Simulation summary

compound; space group; case; method; remark; bulk elastic modulus [GPa]; observed
NbMo; Pm-3m; -; DFT-PBE; -; 217; -
Ga2AlPAs2; #6; -; DFT-PBE; -; 68; -
FePd4; #166; -; EAM (force field); -; 187; -
CdZn3S3Te; #156; -; DFT-PBEsol; -; 64; -
La7Co3; P63mc; -; MACE-MPA-0 (machine-learned potential); -; 42; -
wurtzite mercury(II) telluride; -; -; Stillinger-Weber (force field); -; 42; HgTe (F-43m): bulk modulus = 42.3 GPa
Hf2RhGa; #47; -; PET-OMat-S (machine-learned potential); -; 137; -
In2GaAl3P6; #156; on the lattice of In2GaAl3As6; DFT-PBE; -; 41; -
ZrCrN2; #187; -; PET-OMat-S (machine-learned potential); not the ground state; 142; -
Zr4Al2CN; #162; -; PET-OMat-S (machine-learned potential); -; 124; -
Al6P2As3Sb; #8; -; PET-OMAD-S (machine-learned potential); -; 68; -
cubic perovskite cesium trifluorostannate; -; -; DFT (LDA); -; 61; -
hcp gold; #194; -; DFT-PBE; -; 138; Au (Fm-3m): bulk modulus = 171 GPa
CrFeCo2P2; #189; -; PET-OMat-S (machine-learned potential); -; 186; -
SrNbO2Te; #123; -; MACE-MPA-0 (machine-learned potential); -; 90; -
Ge5SSe2Te2; #1; -; SevenNet-l3i5 (machine-learned potential); -; 28; -
InAl3SbAs3; #8; -; DFT-PBEsol; -; 63; -
cadmium monosulfide; #216; on the lattice of CdSe; DFT (LDA); -; 38; unstrained CdS (P63mc): bulk modulus = 61.5 GPa
gallium(III) antimonide; -; -; PET-MAD-S 1.6+D3(BJ) (machine-learned potential); -; 51; bulk modulus = 56.4 GPa
Hf2TiNbN4; #31; -; PET-OMAD-S (machine-learned potential); -; 258; -
In2NSb; #156; -; DFT-PBE; -; 51; -
face-centered cubic cobalt metal; -; -; DFT-PBE; -; 211; bulk modulus = 182 GPa (300 K)
In3PAsSb; #156; -; SevenNet-l3i5 (machine-learned potential); -; 42; -
Sr2ZrRuO6; #123; -; SevenNet-0 (machine-learned potential); -; 154; -